Calculated properties

- orthorhombic SrBi2Nb2O9: r²SCAN, harmonic (remark: without LO-TO splitting) top zone-centre optical mode 885 cm⁻¹
- Co3O4 (No. 227): DFT-PBEsol (remark: without LO-TO splitting) top zone-centre optical mode 639 cm⁻¹; vs experimental value: highest zone-centre phonon = 691 cm⁻¹ (normal cubic spinel, Raman)